Calculated properties

tetragonal Cu$_{2}$Bi$_{2}$O$_{2}$SSe (No. 99), +2.4% [001] uniaxial strain
functional: DSH
computed band gap: 1.5 eV
experimental value: unstrained BiCuOS0.5Se0.5 (alloy, P4/nmm): band gap = 0.89 eV (infrared diffuse reflectance)

orthorhombic PbHg$_{2}$ZnTe$_{4}$ (No. 25)
functional: r²SCAN
computed band gap: 0.4 eV

Au4AgIn (C2/m)
functional: HISS+SOC
computed band gap: 0.0 eV

monoclinic Pt$_{3}$Se$_{4}$Te$_{2}$ (No. 12)
functional: HSE06+D3(BJ)
computed band gap: 0.0 eV

monoclinic MgCd$_{2}$Cl$_{6}$ (No. 12)
functional: TASK
computed band gap: 5.8 eV

cinnabar-type HgTe
functional: PBEsol
computed band gap: 0.3 eV
experimental value: HgTe (F-43m): band gap = 0 eV (a semimetal, at an unstated temperature)

tetragonal TiZrSn$_{2}$Sb$_{2}$ (No. 99)
functional: HSE06
computed band gap: 0.0 eV

tetragonal MgTiIrPt (No. 119)
functional: AM05
computed band gap: 0.0 eV

orthorhombic Ga$_{4}$NP$_{3}$ (No. 25)
functional: HSE06
computed band gap: 0.6 eV

rhombohedral Ba$_{3}$Bi$_{2}$ (No. 148)
functional: PBEsol
computed band gap: 0.0 eV

tetragonal Ti$_{4}$TaCo$_{3}$ (No. 123), +1.6% [110] uniaxial strain
functional: PBEsol
computed band gap: 0.0 eV

tetragonal HfScZnGa (No. 119), with the lattice vectors of HfTiZnGa
functional: WC
computed band gap: 0.0 eV

orthorhombic B$_{5}$N$_{3}$PAs (No. 44), P = 4 GPa
functional: GW (G0W0@HSE06)
computed band gap: 1.6 eV

tetragonal ordered Cd$_{0.6}$Hg$_{0.4}$Se (No. 119), +2% [100] uniaxial strain
functional: BLYP
computed band gap: 0.0 eV

wolframite-type ScNbO4 (P2/c)
functional: AM05
computed band gap: 3.4 eV
experimental value: band gap = 4.8 eV (monoclinic wolframite-type, powder, UV-vis diffuse reflectance)

monoclinic Zn$_{3}$PI$_{3}$ (No. 6)
functional: r²SCAN
computed band gap: 2.5 eV

cubic Be$_{3}$HgTe$_{4}$ (No. 215)
functional: HSE06
computed band gap: 1.7 eV

tetragonal Li$_{5}$InF$_{8}$ (No. 119)
functional: HSE06
computed band gap: 7.6 eV

zincblende CdS
functional: TASK
computed band gap: 2.6 eV
experimental value: band gap = 2.4 eV (zincblende, 300 K, direct)

cubic NaLuRuH$_{6}$ (No. 216), shear strain of +6.75% between the [110] and [001] directions
functional: r²SCAN
computed band gap: 3.0 eV

SnGe3S8 (P-4), on the lattice of SnGe3Se8
functional: HSE06
computed band gap: 3.4 eV

tetragonal AuCuIn$_{2}$Se$_{4}$ (No. 82)
functional: HSE06
computed band gap: 0.4 eV

Al3BSb2As2 (Amm2)
functional: HSE12s
computed band gap: 0.2 eV

orthorhombic MgHg$_{2}$Te$_{3}$ (No. 44)
functional: GW (G0W0@HSE06)
computed band gap: 1.2 eV

cubic Ni$_{2}$AuGa (No. 225)
functional: HSE06
computed band gap: 0.0 eV

BaSrZnTeO6 (Cm)
functional: PBEsol
computed band gap: 1.3 eV

orthorhombic AuCu$_{4}$In$_{3}$ (No. 25)
functional: r2SCAN+SOC
computed band gap: 0.0 eV

tetragonal CaMgZn (No. 107), with the lattice vectors of CaMgCu
functional: HSE12s
computed band gap: 0.0 eV

TiHfAu (P-3m1)
functional: PBEsol
computed band gap: 0.0 eV

cubic MgZrIrAl (No. 216)
functional: LDA
computed band gap: 1.0 eV

CdGeN2 (I-42d), +0.8% biaxial strain in the (001) plane
functional: PBEsol
computed band gap: 0.8 eV

K3ScCl6 (R-3), +2.4% uniaxial strain along [0001]
functional: HSE06
computed band gap: 5.8 eV